First-principles data

PBE predicts that CrMoSi2 (No. 4) (remark: doubtful) has a maximum local spin moment of 1.488 μB. Measurements on unstrained NiO (rhombohedrally distorted rocksalt, antiferromagnetic, Fm-3m) find an ordered moment of 1.9 μB (for Ni, 7.7 K, neutron powder diffraction). r2SCAN gives bunsenite (nickel monoxide) (+0.8% (110) biaxial strain) (remark: not the ground state) a maximum local spin moment of 1.696 μB. PBE gives rutile vanadium(IV) oxide (remark: doubtful) a maximum local spin moment of 0.838 μB. PBE gives MnCdSe2 (No. 12) a maximum local spin moment of 4.576 μB. PBE gives TiZrNbHfO8 (No. 82) (biaxially strained by +3.6% in the (001) plane, cell otherwise fixed) a maximum local spin moment of 0.470 μB and an average in-plane normal stress (+ tensile, − compressive) of 15.66 GPa. PBE+U gives Mn5Ti3Li4O16 (No. 8) a maximum local spin moment of 4.410 μB. When FeScO3 (R3c) is measured, the ordered moment is 3.71 μB (for Fe, roughly, at 5 K). PBEsol predicts that FeScO3 (No. 148) has a maximum local spin moment of 3.968 μB. PBE+D3(BJ) predicts that ReMo3S4Se4 (No. 187) (-1% (0001) biaxial strain) (remark: doubtful) has a maximum local spin moment of 0.403 μB.